First-principles data

| compound | symmetry | system | method | remark | ΔH$_{f}$ [eV/atom] | expt. |
|---|---|---|---|---|---|---|
| zinc-blende silicon carbide | - | - | r2SCAN+D4 | doubtful: it includes the strain energy of another functional's geometry | -0.38 | formation enthalpy = -65.3 kJ/mol, or -0.338 eV/atom (cubic, beta, 298.15 K) |
| Lu$_{2}$Pt$_{2}$BiSb | #160 | - | PET-OMAD-S (machine-learned potential) | - | -1.06 | - |
| CdPO$_{3}$ | #146 | - | SevenNet-0+D3(BJ) (machine-learned potential) | - | -1.49 | - |
| TiMoN | #119 | - | PBE | - | -0.82 | - |
| ReSSe | #164 | two-dimensional crystal, 1 layer | PET-OMAD-S (machine-learned potential) | doubtful: it includes the strain energy of another functional's geometry | -0.22 | - |
| Sn$_{3}$CSi$_{8}$ | #8 | - | PBEsol | - | 0.16 | - |
| ordered Sn$_{0.5}$Ge$_{0.5}$F$_{2}$ | #20 | - | PET-MAD-S 1.6 (machine-learned potential) | - | -2.30 | - |
| Ti$_{2}$Co$_{2}$NiSi$_{4}$ | #156 | - | PBEsol | - | -0.45 | - |
| ScGaO$_{3}$ | #12 | - | r2SCAN | doubtful: it includes the strain energy of another functional's geometry | -3.00 | - |
| lithium digermanate | #37 | - | AM05 | doubtful: it includes the strain energy of another functional's geometry | -1.83 | - |
| BaSr$_{2}$Cl$_{6}$ | #174 | - | rSCAN | doubtful: it includes the strain energy of another functional's geometry | -2.85 | - |
| PtNiAl$_{2}$ | #139 | - | LDA | doubtful: it includes the strain energy of another functional's geometry | -0.81 | - |
| ordered Sc$_{0.5}$In$_{0.5}$N | #12 | - | PET-MAD-S 1.6 (machine-learned potential) | - | -1.06 | - |
| HfZrCo$_{2}$Ni$_{2}$Si$_{4}$ | #12 | - | LDA | - | -0.87 | - |
| CoAuC$_{2}$Se$_{2}$ | #7 | - | r2SCAN+rVV10 | doubtful: it includes the strain energy of another functional's geometry | 0.76 | - |
| W$_{2}$MoSi$_{6}$ | #21 | - | PBE | doubtful: it includes the strain energy of another functional's geometry | -0.33 | - |
| Sr$_{2}$PH | #156 | - | r2SCAN+D3(BJ) | doubtful: it includes the strain energy of another functional's geometry | -0.95 | - |
| InAl$_{2}$GaO$_{6}$ | #8 | - | SevenNet-0 (machine-learned potential) | - | -2.36 | - |
| Ag$_{9}$GaSn$_{2}$ | #164 | - | PET-MAD-S 1.6 (machine-learned potential) | - | 0.04 | - |
| WIrO$_{4}$ | #109 | - | PBE | - | -1.31 | - |
| ilmenite-type lithium tantalate | #148 | - | PBEsol | - | -2.73 | LiTaO3 (rhombohedral, R3c): formation enthalpy = -1416 kJ/mol (powder, 298 K, oxide melt solution calorimetry with thermochemical cycle) |
| Ba$_{4}$Zr$_{3}$PbO$_{12}$ | #229 | - | SevenNet-0 (machine-learned potential) | - | -2.88 | - |
| Janus SnSSe | P3m1 | - | LDA | - | -0.42 | - |
| ordered Bi$_{2}$S$_{2.5}$Te$_{0.5}$ | #12 | - | revTPSS | doubtful: it includes the strain energy of another functional's geometry | -0.30 | - |
| ordered Mo$_{0.25}$W$_{0.75}$S$_{2}$ | - | two-dimensional crystal | PET-OMAD-S+D3(BJ) (machine-learned potential) | - | -0.89 | - |
| In$_{3}$GaTe$_{3}$Se | #71 | - | LAK | doubtful: it includes the strain energy of another functional's geometry | -0.31 | - |
| Al2SeS | R3m | sheet, 1 layer | r2SCAN+D3(BJ) | doubtful: it includes the strain energy of another functional's geometry | -0.88 | - |
| Sc$_{3}$BiO$_{4}$Se$_{2}$ | #38 | - | MACE-MPA-0 (machine-learned potential) | - | -2.48 | - |
| Ag$_{2}$Ga$_{2}$Se$_{3}$S | #5 | - | PBEsol | - | -0.44 | - |
| ordered ZnSe$_{0.75}$Te$_{0.25}$ | #156 | - | r2SCAN+D3(BJ) | doubtful: it includes the strain energy of another functional's geometry | -0.73 | - |
| ordered W$_{0.5}$Mo$_{0.5}$Se$_{2}$ | #12 | - | PBE+D3(BJ) | - | -0.62 | - |
| MgSnPb$_{3}$Se$_{3}$Te$_{2}$ | #8 | - | PBE | - | -0.55 | - |